DFT results

With r²SCAN, we obtain for V₈CrAl₂ (C2/m, no. 12) an average volume per atom of 13.7 Å3/atom.
With r²SCAN, we obtain for Sr₆Ir₅O₁₅ (R32, no. 155) an average volume per atom of 13.7 Å3/atom.
Calculations on ordered K₁.₅Na₀.₅HfO₃ (C2/m, no. 12) with r²SCAN yield an average volume per atom of 14.3 Å3/atom.
Calculations on Zr₅Ir (C2/m, no. 12) with r²SCAN yield an average volume per atom of 21.2 Å3/atom.
Calculations on VCrB₄ (Immm, no. 71) with r²SCAN yield an average volume per atom of 7.9 Å3/atom.
Calculations on Ca₂Cu₃ (Immm, no. 71) with r²SCAN yield an average volume per atom of 19.8 Å3/atom.
Calculations on Ba₂YV₃O₈ (Pmmm, no. 47) with r2SCAN+U yield an average volume per atom of 13.1 Å3/atom.
With r²SCAN, we obtain for CaPdCu₂Si (Imm2, no. 44) an average volume per atom of 16.6 Å3/atom.
With r2SCAN+rVV10, we obtain for TlCrGeSe₃ (P2₁/m, no. 11) an average volume per atom of 24.6 Å3/atom.
With r²SCAN, we obtain for Eu₂MgWO₆ (I4/m, no. 87) an average volume per atom of 12.2 Å3/atom.
As measured, Hf2Ga3 (Fdd2) has a volume of 17.53 Å³/atom (diffraction). With r²SCAN, we obtain for Hf₂Ga₃ (P4/m, no. 83) an average volume per atom of 17.7 Å3/atom.
With r²SCAN, we obtain for Sr₃Ga₃Al₈ (Immm, no. 71) an average volume per atom of 21.9 Å3/atom.
Experimentally, YbCoB5O10 (P21/c) has a volume of 8.96 Å³/atom (diffraction). With r2SCAN+U, we obtain for YbCoB₅O₁₀ (P2₁/c, no. 14) an average volume per atom of 8.8 Å3/atom.
Calculations on Mo₂AlC MAX phase with r²SCAN yield an average volume per atom of 13.2 Å3/atom.
Calculations on LaYSbO₂ (I4mm, no. 107) with r²SCAN yield an average volume per atom of 21.3 Å3/atom.
Calculations on Ba₂AgRhO₆ (I4/m, no. 87) with r²SCAN yield an average volume per atom of 14.2 Å3/atom.
In the lab, Na4P4O12·4H2O (P-1) shows a volume of 11.60 Å³/atom (diffraction). With r²SCAN, we obtain for Na₄P₄O₁₂·4H₂O (P-1, no. 2) an average volume per atom of 11.4 Å3/atom.
Calculations on NaAg₂OsBr₈ (P2/m, no. 10) with r2SCAN+rVV10 yield an average volume per atom of 27.2 Å3/atom.
When K3NdAs2S8 (C2/c) is measured, the volume is 27.57 Å³/atom (180 K, diffraction). Calculations on K₃NdAs₂S₈ (C2/c, no. 15) with r2SCAN+rVV10 yield an average volume per atom of 27.2 Å3/atom.
Calculations on Sr₃Cu₃Zn₂ (Cmcm, no. 63) with r²SCAN yield an average volume per atom of 24.9 Å3/atom.
Calculations on Sc₄Al₃Sn (Pmm2, no. 25) with r²SCAN yield an average volume per atom of 21.9 Å3/atom.
With r2SCAN+rVV10, we obtain for Sn4SBr6 (C2/m) an average volume per atom of 30.3 Å3/atom.
Calculations on Nb₅Ga (Cmmm, no. 65) with r²SCAN yield an average volume per atom of 17.5 Å3/atom.
With r2SCAN+rVV10, we obtain for RbOsBr₆ (R-3m, no. 166) an average volume per atom of 31.5 Å3/atom.
With r²SCAN, we obtain for Zr2TiNi2Pd2As4 (Pm) an average volume per atom of 16.6 Å3/atom.
Calculations on C₈H₆F₃IO₆S (P-1, no. 2) with r2SCAN+rVV10 yield an average volume per atom of 11.8 Å3/atom.
Calculations on VNi4Al5 (P4/mmm) with r²SCAN yield an average volume per atom of 12.3 Å3/atom.
Calculations on LiTlSnTe₂ (C2/m, no. 12) with r2SCAN+rVV10 yield an average volume per atom of 31.6 Å3/atom.
With r²SCAN, we obtain for Sr₂ScPt₄Ge₃ (P-4m2, no. 115) an average volume per atom of 20.2 Å3/atom.
With r2SCAN+rVV10, we obtain for Cs₂CdCrS₄ (Fddd, no. 70) an average volume per atom of 31.0 Å3/atom.
When C14H14N2O4 (P-1) is measured, the volume is 9.09 Å³/atom (120 K, diffraction). Calculations on C₁₄H₁₄N₂O₄ (P-1, no. 2) with r2SCAN+rVV10 yield an average volume per atom of 8.6 Å3/atom.
Calculations on Na₅AmNbP₄ (Cc, no. 9) with r²SCAN yield an average volume per atom of 24.3 Å3/atom.